AgAlP$_2$SeS$_5$ (#1)
functional: PET-MAD-S 1.6+D3(BJ) (machine-learned potential)
frequency of the lowest Γ-point optical mode (negative values denote imaginary frequencies): 37.75 cm-1

GaAl2PAs2 (Imm2), -2% biaxial strain in the (100) plane
functional: DFT-PBEsol
remark: without LO-TO splitting
top zone-centre optical mode: 445 cm-1

WCrSi$_3$C$_5$ (#156)
functional: GAM
magnetic moment per atom: 0.19 μB per atom

BaPt$_3$B (#99)
functional: WC
near-Fermi-level density of states (DOS, window half-width ≈ 0.2 eV): 0.448 states/eV per atom

Ca3PbSe4 (Imma)
functional: revTPSS
remark: doubtful: it includes the strain energy of another functional's geometry
energy difference ΔE with respect to the P4/mmm ordered configuration: 0.159 meV atom⁻¹

willemite-II silicon nitride, biaxial ε$_∥$ = +1.5%, (001) plane
functional: DFT (LDA)
remark: doubtful
directionally averaged hole effective mass (harmonic mean): 1.329 mₑ

W4BC (P2/c), +1.5% biaxial strain in the (100) plane
functional: SCAN
near-Fermi-level density of states (DOS, window half-width ≈ 0.4 eV): 0.419 states/eV per atom

RuIrCu$_3$Al$_5$ (#8)
functional: r2SCAN+SOC
remark: doubtful: it includes the strain energy of another functional's geometry
E$_f$: -0.46 eV per atom

NbPt$_3$ (#59), biaxial ε$_∥$ = +0.5%, (001) plane
functional: PET-OMAD-S (machine-learned potential)
average volume per atom: 15.4 Å³ per atom
experiment: unstrained NbPt3 (P21/m): volume 15.35 Å³/atom (diffraction)

Sr$_2$SI$_2$ (#164)
functional: r2SCAN+D3(BJ)
CBM effective mass: 0.59 mₑ

PbSn$_2$MgTe$_4$ (#25)
functional: PET-OMAD-S (machine-learned potential)
remark: without LO-TO splitting
top zone-centre optical mode: 167 cm-1

wurtzite-derived Mg$_2$PN$_3$, biaxial ε$_∥$ = +1.2%, (100) plane
functional: hybrid DFT (HSE06)
CBM effective mass: 0.39 mₑ

GePtS$_2$Te$_2$ (#164)
functional: rev-vdW-DF2
near-Fermi-level density of states (DOS, window half-width ≈ 0.2 eV): 0.620 states/eV per atom

Zn3SnPb2As3Sb3 (Cm)
functional: hybrid DFT (HSE06)
near-Fermi-level density of states (DOS, window half-width ≈ 0.4 eV): 0.055 states/eV per atom

Ca$_2$ZnO$_3$ (#164)
functional: DFT-PBEsol
C$_{33}$: 228.6 GPa
C$_{44}$: 57.44 GPa
ν$_{VRH}$: 0.340
longitudinal wave velocity of the polycrystalline aggregate: 6.684 km s⁻¹
shear sound speed (polycrystalline): 3.293 km s⁻¹
θ$_D$^el: 478.7 K

La$_2$Pd$_2$Sn (#127)
functional: HSE12
near-Fermi-level density of states (DOS, window half-width ≈ 0.2 eV): 0.401 states/eV per atom